Simulation summary

[HSE06] (NH4)2PbBiTe2F3 in R3m: calculated smallest valence-to-conduction band separation at the same k-point = 2.06 eV
[r²SCAN] CaNbO2N in Pmc21: bulk modulus K = 147 GPa
[AMSET (r2SCAN's bands fitted to HSE06's, with spin-orbit coupling)] ZnSb₂O₆ in P4₂/mnm, No. 136: μ_n at room temperature from AMSET = 230 cm2/V·s, peak n-type thermoelectric power factor S²σ at room temperature from AMSET = 3.6 μW/(cm K²), thermoelectric power from AMSET for 10¹⁹ electrons/cm³ at room temperature = -117 uV/K, maximum figure of merit zT under electron doping at room temperature using an assumed lattice thermal conductivity = 0.09, AMSET electron mobility along the second-best axis at room temperature = 214 cm2/V·s, Fröhlich scattering rate for electrons in the pristine material at room temperature = 27.3 per ps; vs experiment: electron mobility = 30 cm²/(V s) (single crystal, 5e+17 carriers per cm³, 295 K, Hall mobility, Hall effect and resistivity in a PPMS)
[r²SCAN] AlSb7O19 in C2, no spin: calculated smallest valence-to-conduction band separation at the same k-point = 1.64 eV
[r2SCAN+rVV10] RbCuTeS₃ in P2₁3, No. 198: mean atomic volume = 30.2 A^3/atom
[a learned potential, in random cells that it relaxed and DFT didn't] Fe₃Co₂ in I4/mmm, No. 139: ordering energy from a machine-learning potential, with cells relaxed by the potential rather than by DFT = 38 meV per atom
[r²SCAN] Sc3BeB3S in P3m1: magnetic moment per atom = 0.00 μB/atom
[HSE06] Li₃LuAt₆ in C2, No. 5: calculated band gap = 3.73 eV
[Boltzmann equation in r2SCAN] Zn₄B₆O₁₂S in I4̄3m, No. 217: mean phonon Γ/ω at room temperature (r2SCAN BTE) = 0.92 %
[r2SCAN+rVV10] (1 1 0) alpha-LaC₂ surface: surface energy per unit area = 0.83 J m-2
[an optimally tuned hybrid] B8 BeS: calculated band gap = 2.46 eV; vs experiment: BeS (F-43m): band gap = 5.5 eV
[r2SCAN+U] Fe₂O₃ in Imm2, No. 44: rigidity modulus = 22 GPa, Young's modulus E = 60 GPa; vs experiment: Fe2O3 (R-3c): Young's modulus = 228 GPa (298 K); Fe2O3 (hematite, R-3c): shear modulus = 91 GPa (298 K, isotropic average)
[r2SCAN+rVV10] (1 5 0) Cu₂PaTe₃ surface in Cmcm, No. 63: surface energy per unit area = 0.67 J m-2
[r²SCAN] (2 1 0) Cs₄GaAlBi₄ surface in Pnma, No. 62: IP = 3.18 eV
[r2SCAN+U] CuRhO₂ in R3̄m, No. 166: calculated band gap = 0.94 eV; vs experiment: band gap = 1.9 eV (3-layer polytype, powder, absorption edge in diffuse reflectance)
[r²SCAN] TaW₂ in Fmmm, No. 69: bulk modulus K = 278 GPa
[r²SCAN] WB in P63/mmc, (10-10) surface (remark: perhaps lowered by a distortion): surface energy per unit area = 1.98 J m-2
[HSE06] Cu₂ZnBSe₃Cl in Pmn2₁, No. 31: mean atomic volume = 20.4 A^3/atom
[r²SCAN] CaTi3N4 in P63/mmc: D_calc = 4.79 g cm⁻³, formation energy with respect to competing phases = 33 meV per atom, energy of cohesion = 6.17 eV/atom, N(E_F) = 0.15 per eV per atom
[the Bethe-Salpeter equation for an X-ray absorption spectrum (on r2SCAN's bands)] CuNOF₆ in C2, No. 5: BSE-calculated cross-section σ at the first peak of the oxygen K-edge NEXAFS spectrum = 4.87 Mb
[r²SCAN] Cu₁₃Al₃ in Amm2, No. 38: formation energy = -0.12 eV/atom
[r2SCAN+rVV10] In₂AlS₄ in Imma, No. 74: D_calc = 4.27 g cm⁻³, formation energy with respect to competing phases = 100 meV per atom, energy of cohesion = 3.88 eV/atom, N(E_F) = 0.22 per eV per atom
[r²SCAN] L21 ScCo₂Sn: rigidity modulus = 87 GPa, Young's modulus E = 213 GPa
[r²SCAN] LiMgPdSn-type MnFeCoSi: mean atomic volume = 10.8 A^3/atom
[PBEsol] Zn2ZrTiN4 in P3m1, (11-20) surface: surface energy per unit area = 1.43 J m-2
[r²SCAN] ZrMoGe in P6̄2m, No. 189: mean atomic volume = 17.5 A^3/atom
[r²SCAN] VMnCoGa in F4̄3m, No. 216: calculated band gap = 0.00 eV
[r²SCAN] Ho₂Al in Pnma, No. 62 (remark: 4f moments left out): magnetic moment per atom = 0.00 μB/atom
[a photodiode's simulation (drift-diffusion, with HSE06's gap and AMSET on r2SCAN's bands)] InGeAsS in P6₃mc, No. 186, wavelength: 580, thickness: 500, diameter: 5, bias: 0, gap: HSE06, bands: semilocal: photodiode cut-off frequency = 37.76 GHz, QE (λ = 580 nm) = 82 %, η × f_3dB = 30.97 GHz, J_sat = 5921.6 A/cm²
[r²SCAN] In₈GaPb₂ in C2/m, No. 12: mean atomic volume = 26.8 A^3/atom
[G₀W₀@r2SCAN] CaYAlSi₂ in Pnma, No. 62, start: r²SCAN: quasiparticle residue Z_F at the Fermi surface in G₀W₀ starting from r2SCAN = 0.70, G0W0 band narrowing at the Fermi level (r2SCAN starting point) = 0.00 %, occupied bandwidth from G₀W₀ on top of r²SCAN = 6.02 eV
[HSE06] Mn₅GeO₁₂ in Cmmm, No. 65: maximum local moment m_max = 2.54 μ_B, saturation magnetic polarisation J_s = 0.21 T, min(E_non-FM) − E_FM = -22 meV per magnetic atom